compound, space group, case, functional, remark, top optical phonon [cm-1], observed
Co2NiAl, Pmmm, -, PET-OMat-S (machine-learned potential), without LO-TO splitting, 321, -
La2MoO6, "P-31m, #162", -, PET-OMat-S (machine-learned potential), without LO-TO splitting, 716, -
Ta5VC3N3, Imm2, -, PET-OMat-S (machine-learned potential), without LO-TO splitting, 757, -
BiPb2NbO6, P4/mmm, -, MACE-MPA-0 (machine-learned potential), without LO-TO splitting, 690, -
NbSi8Ta2Zr, "Amm2, #38", -, MACE-MPA-0 (machine-learned potential), without LO-TO splitting, 413, -
Co2GePd2Si3, "Pm, #6", -, SevenNet-l3i5 (machine-learned potential), without LO-TO splitting, 373, -
B1 CaO, -, -, DFT (PBE), without LO-TO splitting, 259, highest zone-centre phonon = 311 cm⁻¹
AsSb3, "R-3m, #166", +1.5% biaxial strain in the (0001) plane, PET-OMAD-S (machine-learned potential), without LO-TO splitting, 157, -
Ga4AlAs5, I-4, -, PET-OMat-S (machine-learned potential), without LO-TO splitting, 334, -
NaRb5Se3, "P-62m, #189", -, PET-MAD-S 1.6 (machine-learned potential), without LO-TO splitting, 235, -
ilmenite NaO3Sb, -, +1.2% biaxial strain in the (0001) plane, PET-OMAD-S (machine-learned potential), without LO-TO splitting, 615, -
GeO4Sn, "Cmmm, #65", "+2.4% uniaxial strain along [010], other dimensions held", PBE+D3, without LO-TO splitting, 713, -
Fe6CoPtNi2, P4mm, -, MACE-MPA-0 (machine-learned potential), without LO-TO splitting, 245, -
CdHgS2, "P-4m2, #115", on the lattice of CdHgSe2, DFT (PBEsol), without LO-TO splitting, 230, -
MgSe3Te2Zn4, "R3m, #160", -, PET-OMat-S (machine-learned potential), without LO-TO splitting, 274, -
wurtzite GaN, -, +1.5% biaxial strain in the (11-20) plane, MACE-MPA-0+D3(BJ) (machine-learned potential), without LO-TO splitting, 648, "unstrained GaN (P63mc): highest zone-centre phonon = 692 cm⁻¹ (300 K, inelastic x-ray scattering)"
beta-NaFeO2-type MgN2Si, -, +1.2% uniaxial strain along [010], DFT (PBEsol), without LO-TO splitting, 944, "unstrained MgN2Si (wurtzite-derived orthorhombic, Pna21): highest zone-centre phonon = 1026 cm⁻¹ (powder, Raman)"
Co4Fe5Ni, "Cmmm, #65", -, EAM (force field), without LO-TO splitting, 317, -
HfSi2V, "R-3m, #166", -, PET-OMat-S (machine-learned potential), without LO-TO splitting, 388, -
FeSi-type RuSi, P213, -0.75% biaxial strain in the (001) plane, DFT (PBEsol), without LO-TO splitting, 450, -
Nb2Si4TiZr, "Pmm2, #25", -, PET-OMat-S (machine-learned potential), without LO-TO splitting, 386, -
CdHgTe2, "P-4m2, #115", "+2% uniaxial strain along [100], other dimensions held", PET-MAD-S 1.6 (machine-learned potential), without LO-TO splitting, 137, -
AuLa, "Cmcm, #63", at 2 GPa, DFT (PBEsol), without LO-TO splitting, 128, -
BaClSb, "Cc, #9", +1.5% uniaxial strain along [010], DFT (PBEsol), without LO-TO splitting, 159, -